compound & symmetry & experiment & functional & net moment [μB per atom] \\
\hline
hexagonal BiCuEu & P6$_{3}$/mmc & saturation moment per atom 2.43 μB (hexagonal ZrBeSi-type, single crystal, in a saturating field, along c, 2 K, isothermal magnetisation up to 16 T) & r²SCAN+rVV10 & 2.3 \\
monoclinic Cl$_{8}$Fe$_{2}$Rb & C2/m & - & r²SCAN+U+rVV10 & 0.0 \\